{"formula": "cubic tripotassium bismuthide", "sg": "Fm-3m", "case": "at 1 GPa", "xc": "DFT-LDA", "volume [Å³ per atom]": 34.0, "experiment": "K3Bi (P63/mmc) at ambient pressure: volume 45.17 Å³/atom (diffraction)"}
{"formula": "theta-tantalum(III) nitride", "sg": "P-6m2", "case": "+1.5% uniaxial strain along [0001]", "xc": "PET-MAD-S 1.6 (machine-learned potential)", "volume [Å³ per atom]": 10.9, "experiment": "unstrained TaN (P-6m2): volume 10.78 Å³/atom (diffraction)"}
{"formula": "CrSi2", "sg": "P6422", "xc": "PET-OMAD-S (machine-learned potential)", "volume [Å³ per atom]": 11.6, "experiment": "volume 12.02 Å³/atom (diffraction)"}
{"formula": "rutile germanium oxide", "xc": "DFT (PBE)", "volume [Å³ per atom]": 9.7, "experiment": "volume 9.26 Å³/atom (diffraction)"}
{"formula": "SrMg2As2", "sg": "P-3m1", "xc": "DFT (PBEsol)", "volume [Å³ per atom]": 24.6}
{"formula": "ScNi", "sg": "Pm-3m", "case": "at 8 GPa", "xc": "DFT-LDA", "volume [Å³ per atom]": 13.9, "experiment": "ScNi (Pm-3m) at ambient pressure: volume 15.94 Å³/atom (diffraction)"}
{"formula": "ε-FeSi", "sg": "P213", "case": "at 6 GPa", "xc": "DFT (PBEsol)", "volume [Å³ per atom]": 10.4}
{"formula": "gallium(III) antimonide-I", "xc": "r2SCAN+rVV10", "volume [Å³ per atom]": 28.5}
{"formula": "CuRh", "sg": "P-3m1", "xc": "PET-MAD-S 1.6 (machine-learned potential)", "volume [Å³ per atom]": 12.9}
{"formula": "AuIn2", "sg": "Fm-3m", "case": "at 3 GPa", "xc": "DFT (PBEsol)", "volume [Å³ per atom]": 22.3, "experiment": "AuIn2 (Fm-3m) at ambient pressure: volume 22.91 Å³/atom (diffraction)"}
{"formula": "zinc-blende BP", "sg": "F-43m", "case": "-1% uniaxial strain along [111]", "xc": "DFT-LDA", "volume [Å³ per atom]": 11.3, "experiment": "unstrained BP (F-43m): volume 11.77 Å³/atom (diffraction)"}
{"formula": "AlB2N2P", "sg": "P3m1", "xc": "DFT (PBEsol)", "volume [Å³ per atom]": 9.5}
{"formula": "rock salt barium monoselenide", "sg": "Fm-3m", "xc": "DFT (PBEsol)", "volume [Å³ per atom]": 35.2, "experiment": "volume 35.94 Å³/atom (diffraction)"}
{"formula": "Ti2AlN MAX phase", "case": "-2% biaxial strain in the (0001) plane", "xc": "DFT (PBEsol)", "volume [Å³ per atom]": 12.5}
{"formula": "VMoC", "sg": "R3m", "xc": "DFT (PBEsol)", "volume [Å³ per atom]": 11.5}
{"formula": "AlBN2", "sg": "P3m1", "xc": "DFT (PBE)", "volume [Å³ per atom]": 8.3}
{"formula": "Zr2Ag", "sg": "I4/mmm", "case": "+1.5% biaxial strain in the (001) plane", "xc": "DFT (PBEsol)", "volume [Å³ per atom]": 20.7, "experiment": "unstrained Zr2Ag (I4/mmm): volume 21.08 Å³/atom (diffraction)"}
{"formula": "lithium fluoride", "sg": "Fm-3m", "xc": "WC", "volume [Å³ per atom]": 8.3, "experiment": "volume 8.17 Å³/atom (diffraction)"}
{"formula": "zinc blende ZnTe", "case": "at 4 GPa", "xc": "PET-MAD-S 1.6 (machine-learned potential)", "volume [Å³ per atom]": 26.5, "experiment": "ZnTe (F-43m) at ambient pressure: volume 28.22 Å³/atom (diffraction)"}
{"formula": "CdCuSi", "sg": "P63/mmc", "xc": "PET-MAD-S 1.6 (machine-learned potential)", "volume [Å³ per atom]": 17.0}
{"formula": "Nb2CN", "sg": "P-6m2", "xc": "SevenNet-l3i5 (machine-learned potential)", "volume [Å³ per atom]": 11.3}
{"formula": "zinc silicon nitride", "sg": "R-3m", "case": "-1.6% biaxial strain in the (0001) plane", "xc": "DFT (PBEsol)", "volume [Å³ per atom]": 8.3}
{"formula": "BAlP2", "sg": "R3m", "xc": "rev-vdW-DF2", "volume [Å³ per atom]": 16.1}
{"formula": "CsCl-type CaPd", "sg": "Pm-3m", "xc": "PET-OMAD-S (machine-learned potential)", "volume [Å³ per atom]": 20.8}